{"formula": "TiW2", "sg": "No. 65", "case": "(0 1 0) face, 13.5 Å film", "xc": "EAM (force field)", "surface energy σ [J m⁻²]": 1.8}
{"formula": "CsRbH2", "sg": "No. 123", "xc": "PBEsol", "crystallographic density D_x [g/cc]": 3.192, "⟨d_NN⟩ [Å]": 3.058, "mean separation ⟨d⟩ between cesium and its 6 closest neighbors [Å]": 3.060, "mean separation ⟨d⟩ between rubidium and its 6 closest neighbors [Å]": 3.060}
{"formula": "Sn4SSe7", "case": "neutral Sn vacancy (site 4 of 4) in a sheet, 36-atom cell", "xc": "PBE", "height difference Δz between the highest and lowest atoms [Å]": 3.668, "mean outward displacement of first-shell atoms from the defect site [Å]": 0.221, "largest displacement of a host atom [Å]": 1.166}
{"formula": "Sr2PtAgAs2", "sg": "No. 187", "case": "neutral Pt_Ag defect, 24-atom cell", "xc": "PBEsol", "mean outward displacement of first-shell atoms from the defect site [Å]": -0.058, "largest displacement of a host atom [Å]": 0.058}
{"formula": "Tl9SbAs2S9", "sg": "P3m1", "xc": "LDA", "remark": "doubtful: it includes the strain energy of another functional's geometry", "ΔH_mix relative to Tl3AsS3 (R3m) and Tl3SbS3 (R3m) [meV atom⁻¹]": 2.626}
{"formula": "Na3ClI2", "sg": "No. 164", "case": "(11-20) face, 4.4 Å film", "xc": "BLYP", "E_vac − E_VBM [eV]": 5.5}
{"formula": "Ag2P2TeS5", "sg": "Cm", "xc": "r²SCAN", "theoretical electronic band gap [eV]": 1.3}
{"formula": "AuCuIn2O4", "sg": "C2/m", "case": "(010) surface, 6.6 Å film", "xc": "PBE+D3(BJ)", "E_vac − E_CBM [eV]": 4.5}
{"formula": "Zr2SiGe3", "sg": "No. 8", "xc": "PBEsol", "volume [A^3/atom]": 17}
{"formula": "Pt6GaSn", "sg": "No. 123", "case": "In_Sn defect, 1 in 4", "xc": "PET-MAD-S 1.6 (machine-learned potential)", "ΔE_sub [eV]": -0.2}
{"formula": "CdZnSe2", "sg": "No. 26", "xc": "mBJ", "theoretical maximum gap around the Fermi energy [eV]": 2.174, "theoretical energy gap between occupied and unoccupied states [eV]": 2.174, "measured": "CdZnSe2 (alloy, F-43m): band gap = 2.1 eV (experimental value quoted from Adachi's 2009 compilation)"}
{"formula": "BiSbSe3", "sg": "No. 160", "xc": "PBE+D3(BJ)", "unit-cell parameter a [Å]": 4.082, "unit cell dimension c [Å]": 28.21, "crystallographic density D_x [g/cc]": 6.949, "⟨d_NN⟩ [Å]": 2.862, "mean layer spacing [Å]": 9.402}
{"formula": "L12 Pd3Fe", "sg": "No. 221", "case": "(1 1 1) face, 6.6 Å film", "xc": "PBEsol", "electron work function [eV]": 5.1}
{"formula": "Cs4PBr", "sg": "No. 166", "case": "(11-20) face, 6.2 Å film", "xc": "r²SCAN", "E_vac − E_CBM [eV]": 1.3}
{"formula": "NaLiTaNbO6", "sg": "No. 146", "xc": "SevenNet-0 (machine-learned potential)", "Debye temperature from elastic wave velocities [K]": 434.2}
{"formula": "gallium phosphide", "sg": "No. 156", "case": "Mg_Ga defect, 1 in 18", "xc": "PBE", "unit-cell parameter a [Å]": 3.893, "unit cell dimension c [Å]": 6.412, "mean distance between the dopant and its 4 nearest neighbours [Å]": 2.487, "ΔV/V (per-atom volumes) [%]": 0.874}